At the HSE06 level, the (100) surface of CaO2 [Pna21] (10.5 Å film) shows a calculated smallest direct gap of 3.980 eV.

According to HISS, the (100) surface plane of FrK2NbO4 (francium potassium niobium oxide) [I-42m] (t_film = 6.5 Å) has a calculated smallest direct gap of 4.999 eV.

At the HISS level, a (010)-oriented Ga4AlAsSb4 surface [Cm] (t_film = 8.5 Å) shows a calculated smallest direct gap of 1.724 eV.

According to GW (G0W0 from r²SCAN), KLi2SbSe4 [I-42m] has a calculated smallest direct gap of 3.029 eV.

According to PBEsol, BaCu2HfSe4 [I222] has a calculated smallest direct gap of 1.255 eV.

According to HSE06, the (11-20) surface of ScInS2 [R-3m] (7.4 Å film) has a calculated smallest direct gap of 2.188 eV.

According to HSE06, the (11-20) surface plane of MgCdZn2Te4 (magnesium cadmium zinc telluride) [P3m1] (t_film = 11.0 Å) has a calculated smallest direct gap of 2.698 eV.

At the HSE06 level, the (001) surface plane of Ag2Se (silver selenide) [Pnma] (t_film = 13.8 Å) shows a calculated smallest direct gap of 0.368 eV. In experiments on bulk Ag2Se (P212121), the band gap is 0.2 eV (polycrystal).

At the PBEsol level, the (110) surface plane of Sr2V2O7 (strontium vanadium oxide) [C2/m] (t_film = 17.6 Å) shows a calculated smallest direct gap of 3.246 eV. When bulk Sr2V2O7 (P-1) is measured, the band gap is 2.97 eV (powder, UV-visible absorption edge).

According to HSEsol, the (100) surface of ThCuPO [P4/nmm] (7.7 Å film) has a calculated smallest direct gap of 0.665 eV.

At the PBEsol level, a (100)-oriented Cd2HgS2Te surface [I-4m2] (t_film = 4.3 Å) shows a calculated smallest direct gap of 1.190 eV.

At the HSE06 level, a two-dimensional crystal of Sc2BiSbTe6 [Pm] (2 monolayers) shows a calculated smallest direct gap of 0.374 eV.

At the HSE12 level, MgTe [R-3m] shows a calculated smallest direct gap of 3.264 eV. As measured, MgTe (F-43m) has a band gap of 3.6 eV.

At the HSE06 level, a film, in (11-20) orientation, of MgCuAs (magnesium copper arsenide) (~8 Å thick, indexed on the ordered crystal's axes) shows a calculated smallest direct gap of 0.672 eV.

At the PBEsol level, the (001) surface of CaLaAgTe3 [P21/m] (9.5 Å film) shows a calculated smallest direct gap of 0.872 eV.

At the LDA level, a (101)-oriented K2SCl4Br2 surface [I4/m] (t_film = 22.7 Å) shows a calculated smallest direct gap of 1.947 eV.

At the HSE06 level, the (110) surface plane of SnGe2 (tin germanide) [Imma] (hydrogen-terminated film, 8.0 Å thick) shows a calculated smallest direct gap of 2.134 eV.

At the PBEsol level, the (11-20) surface of Cd3Zn2SeTe4 [R3m] (4.4 Å film) shows a calculated smallest direct gap of 2.058 eV.

According to GW (G0W0 from r²SCAN), GeBiSbTe4 [Pm] has a calculated smallest direct gap of 0.477 eV. Experimentally, GeBiSbTe4 (trigonal, R-3m) has a band gap of 0.2 eV.

At the HSE06 level, LiBaP [P63/mmc] shows a calculated smallest direct gap of 1.705 eV.

According to HSE06, the (100) surface plane of LiO3 (lithium oxide) [Imm2] (t_film = 5.4 Å) has a calculated smallest direct gap of 1.732 eV.

At the HISS level, Ga4NPAs2 [I-42m] shows a calculated smallest direct gap of 1.407 eV.

According to WC, a (110)-oriented Pb2SeTe surface [P2/m] (t_film = 3.8 Å) has a calculated smallest direct gap of 0.341 eV. In experiments on bulk PbSe0.5Te0.5 (alloy, Fm-3m), the band gap is 0.3 eV (300 K, optical gap).

According to mBEEF, the (10-10) surface plane of Pb2CdSe3 (lead cadmium selenide) [P-3m1] (t_film = 14.6 Å) has a calculated smallest direct gap of 1.262 eV.